DFT results

yavapaiite-type SrGeP2O8 in C2/m, (001) in-plane biaxial strain of -2.4% by r2SCAN meta-GGA -> longest distance from P to its first shell of neighbours 1.544 Å, strain normal to the (001) plane 1.340 %
Ga2Al3PAs4 in Imm2 by MACE-MPA-0 (machine-learned potential) -> elastic Debye temperature 354.6 K
C7H9N in Fdd2 by HSE06+BSE -> binding energy of the lowest direct exciton 2.684 eV, energy of the lowest bright exciton 3.764 eV, refractive index at 589 nm with excitons 1.776
Ba2YFe3O8 in P4/mmm by PBEsol+DMFT -> largest lasting moment of a d shell in the paramagnet 4.656 μB, largest instantaneous moment of a d shell 4.688 μB
Sn2HgZnS4 in R3m by r2SCAN meta-GGA -> calculated band gap 0.47 eV
CoPtAl2 in P21 by mBEEF -> density of states within about 0.2 eV of the Fermi level 0.222 states/eV per atom, spin polarisation near the Fermi level -12.13 %, largest spin moment on one atom 1.196 μB
ordered In0.4Ga0.6P in Imm2, (100) in-plane biaxial strain of +1.6% by DD-RSH-CAM -> calculated band gap 1.63 eV; vs expt.: In0.4Ga0.6P (alloy, F-43m): optical gap = 1.85 eV (continuous film 3-3.5 nm thick on GaP(111), made by In ion implantation and annealing, optical absorption edge extrapolation)
D019 Fe3Ga in P63/mmc, uud spin arrangement by TM -> density of states within about 0.2 eV of the Fermi level 1.030 states/eV per atom, spin polarisation near the Fermi level 15.27 %, largest spin moment on one atom 2.293 μB, energy relative to the parallel start 232.6 meV per Fe atom; vs expt.: Fe3Ga (Fm-3m): ordered moment = 2.18 μB (for Fe, 298 K, site D)
Pd6NiBi in P4/mmm by GGA-PBEsol -> orbital moment of the most magnetic element 0.091 μB, Poisson's ratio (Hill average) 0.389, longitudinal speed of sound in a polycrystal 4.292 km/s, transverse speed of sound in a polycrystal 1.827 km/s, elastic Debye temperature 248.2 K
Pd2Pt2Si in Cmmm by r2SCAN meta-GGA -> formation energy -0.48 eV per atom
Cu5AgSe in P4/mmm by SG4 -> volume 13.9 Å³ per atom
ZrSnSe4, nanosheet, under an in-plane biaxial strain of +0.5% by LDA (VWN)+SOC -> density of states within about 0.2 eV of the Fermi level 0.241 states/eV per atom
LiBC in P63/mmc by r2SCAN meta-GGA -> formation energy -0.49 eV per atom
Mn2PdNiSb2 in R3m by WC -> magnetic moment 1.34 μB per atom
IrCo3Ni in Imm2, (010) in-plane biaxial strain of +1% by GGA-PBEsol -> magnetic moment 0.00 μB per atom
ordered Hf0.75Zr0.25Fe in P4/mmm, [110]–[001] shear strain: +1.12% by r2SCAN meta-GGA -> density of states within about 0.2 eV of the Fermi level 0.249 states/eV per atom, energy relative to the unstrained cell 0.480 meV/atom, shear stress 0.890 GPa
B1 YN by WC -> volume 14.4 Å³ per atom; vs expt.: volume = 14.50 Å³/atom (diffraction)
SrY2Cl8 in P4/mmm by MS2 (remark: doubtful: it includes the strain energy of another functional's geometry) -> formation energy -2.45 eV per atom
Cs2RbKCd4P4 in C2/m by HSE06 hybrid DFT -> calculated band gap 1.01 eV
MoIr5Si4 in P4/mmm by GGA-PBEsol (remark: without LO-TO splitting) -> highest zone-center phonon 450 cm⁻¹
LaBiH2I4 in C2/m by HSE03 -> calculated smallest direct gap 2.401 eV, hole mass (harmonic mean over directions) 0.898 m_e
TaSn3S2Se6 in P3m1 by HSE06 hybrid DFT -> calculated band gap 0.00 eV
HfFe4Al in F-43m, moments aligned in the same direction by PBEsol+SOC -> magnetic moment 0.93 μB per atom
Hf2Mo2C3 in R-3m by RPA@r2SCAN -> formation energy -0.29 eV per atom
spinel CdIn2O4 in Fd-3m, at 4 GPa by GGA-PBEsol (remark: doubtful) -> hole mass (harmonic mean over directions) 1.595 m_e
NiAg6Al in P4/mmm by GGA-PBEsol -> formation energy 0.04 eV per atom
Al2GaSb2As in I4mm by r2SCAN meta-GGA -> reflectance at 589 nm 61.21 %, refractive index at 589 nm 4.349, extinction coefficient at 589 nm 4.029, refractive index at 193 nm 0.873, extinction coefficient at 193 nm 2.493
HfZrO2Se2 in Pmm2, P = 6 GPa by AM05 -> calculated smallest direct gap 0.739 eV
Ba2IrO4 in I4/mmm by rev-vdW-DF2 -> volume 15.7 Å³ per atom
MgZrRuRh in P-42m by HSE06 hybrid DFT -> calculated band gap 0.00 eV
CaMg5InGa in C2/c, on the lattice of CaMg5AlGa by r2SCAN meta-GGA -> bulk modulus 46 GPa
Ti2Rh4Ni2B in I4/mmm, -1% [110] uniaxial strain by r2SCAN meta-GGA -> calculated band gap 0.00 eV